Calculated properties

trigonal Al3 In1 P3 Sb1 in P3m1, cell parameters taken from InGa3P3Sb
functional: DFT-r2SCAN
remark: without LO-TO splitting
ω_max(Γ): 455 cm⁻¹

trigonal As1 Au1 Cd1 in P3m1
functional: DFT-HSE06
remark: doubtful: it relaxed to a cell whose proportions differ from the given one's by over 8%; without LO-TO splitting
ω_max(Γ): 151 cm⁻¹

Na4CuI5 in Immm
functional: DFT-PBEsol
remark: without LO-TO splitting
ω_max(Γ): 178 cm⁻¹

trigonal Ga3 Ge3 S2 Sb3 Se1 in P31m, -2% axial strain in the [11-20] direction
functional: HSE06+D3(BJ)
remark: without LO-TO splitting
ω_max(Γ): 317 cm⁻¹

In3GaN2As2 in Cm, -1% biaxial strain in the (010) plane
functional: DFT-PBEsol
remark: without LO-TO splitting
ω_max(Γ): 546 cm⁻¹

rhombohedral Ge4 Ni2 Pd1 in R-3m, +4.5% equibiaxial strain in (0001)
functional: PET-OMat-S (machine-learned potential)
remark: without LO-TO splitting
ω_max(Γ): 247 cm⁻¹

tetragonal Bi1 Ti2 in I4/mmm, +1% equibiaxial strain in (100)
functional: DFT-PBEsol
remark: without LO-TO splitting
ω_max(Γ): 277 cm⁻¹

InGa3As2Sb2 in R3m, on the lattice of InAl3As2Sb2
functional: DFT-PBEsol
remark: without LO-TO splitting
ω_max(Γ): 247 cm⁻¹

tetragonal Au2 Nb3 in I4/mmm, +1.5% axial strain in the [100] direction
functional: DFT-r2SCAN
remark: without LO-TO splitting
ω_max(Γ): 246 cm⁻¹

tetragonal Al1 Co3 Ga2 in P4/mmm
functional: DFT-PBEsol
remark: without LO-TO splitting
ω_max(Γ): 370 cm⁻¹

orthorhombic I1 Se1 Y1 in Pmmn, -1% equibiaxial strain in (001)
functional: MACE-MPA-0+D3(BJ) (machine-learned potential)
remark: without LO-TO splitting
ω_max(Γ): 208 cm⁻¹

triclinic Ge1 N8 Sn3 Zn4 in P1
functional: DFT-HSE06
remark: without LO-TO splitting
ω_max(Γ): 729 cm⁻¹

orthorhombic Lu1 Si1 in Cmcm
functional: DFT-PBEsol
remark: without LO-TO splitting
ω_max(Γ): 370 cm⁻¹

tetragonal As1 B2 P1 in P-4m2, under 4 GPa pressure
functional: SOGGA11
remark: without LO-TO splitting
ω_max(Γ): 770 cm⁻¹

NbRh3 in Pm-3m
functional: PET-OMat-S (machine-learned potential)
remark: without LO-TO splitting
ω_max(Γ): 206 cm⁻¹

Mg2CdPd3Zn2 in Immm
functional: DFT-r2SCAN
remark: without LO-TO splitting
ω_max(Γ): 267 cm⁻¹

cubic Bi1 Rh1 Zr1 in F-43m, +1% equibiaxial strain in (001)
functional: DFT-PBEsol
remark: without LO-TO splitting
ω_max(Γ): 193 cm⁻¹

cubic O1 Zn1 in F-43m, -2.4% axial strain in the [001] direction
functional: PET-OMAD-S (machine-learned potential)
remark: without LO-TO splitting
ω_max(Γ): 388 cm⁻¹
observed: O1 Zn1 (P63mc): highest zone-centre phonon = 552 cm⁻¹ (the silent B1 mode, at 10 K, by inelastic neutron scattering, on a single crystal)

orthorhombic Ga2 Y1 in Cmcm, cell parameters taken from ScGa2
functional: DFT-HSE06
remark: without LO-TO splitting
ω_max(Γ): 275 cm⁻¹

AgCNS in R3m
functional: DFT-r2SCAN
remark: without LO-TO splitting
ω_max(Γ): 2204 cm⁻¹
observed: AgCNS (C2/c): highest zone-centre phonon = 2150 cm⁻¹ (powder, Raman)

monoclinic As1 Te2 in C2/m, +3% [001]/[010] shear strain
functional: DFT (LDA)
remark: without LO-TO splitting
ω_max(Γ): 195 cm⁻¹

ScAsO3 in R3m
functional: DFT (LDA)
remark: without LO-TO splitting
ω_max(Γ): 747 cm⁻¹

orthorhombic Ag2 Sn1 Zn1 in Cmmm
functional: BEEF-vdW
remark: without LO-TO splitting
ω_max(Γ): 139 cm⁻¹

tetragonal Al1 As4 Ga1 In2 in P-4m2
functional: PET-OMat-S+D3(BJ) (machine-learned potential)
remark: without LO-TO splitting
ω_max(Γ): 353 cm⁻¹

hexagonal B1 Co1 in P6_3/mmc, cell parameters taken from PtB
functional: DFT-PBEsol
remark: without LO-TO splitting
ω_max(Γ): 764 cm⁻¹

tetragonal Co1 Ir5 in P4/mmm
functional: DFT-r2SCAN
remark: without LO-TO splitting
ω_max(Γ): 245 cm⁻¹

tetragonal Hf2 Sb3 Sn1 in P-4m2, +0.75% equibiaxial strain in (100)
functional: DFT-PBEsol
remark: without LO-TO splitting
ω_max(Γ): 203 cm⁻¹

tetragonal Mg1 O4 S1 in I-4, -1% axial strain in the [001] direction
functional: DFT-PBEsol
remark: without LO-TO splitting
ω_max(Γ): 1112 cm⁻¹
observed: unstrained Mg1 O4 S1 (Pnma): highest zone-centre phonon = 1256 cm⁻¹ (powder, Raman spectroscopy)

orthorhombic Pt1 Rh1 V1 W1 in Pmmm, +1.5% [100]/[001] shear strain
functional: DFT-HSE06
remark: without LO-TO splitting
ω_max(Γ): 246 cm⁻¹

cubic Co4 Ga1 Y1 in F-43m
functional: DFT-HSE06
remark: without LO-TO splitting
ω_max(Γ): 307 cm⁻¹

monoclinic Al4 As1 N1 P2 in Cm, cell parameters taken from Ga4NP2As
functional: DFT-r2SCAN
remark: without LO-TO splitting
ω_max(Γ): 628 cm⁻¹

orthorhombic Mo2 Si4 Ta1 Ti1 in Pmm2, +3% axial strain in the [010] direction
functional: PET-OMAD-S (machine-learned potential)
remark: without LO-TO splitting
ω_max(Γ): 409 cm⁻¹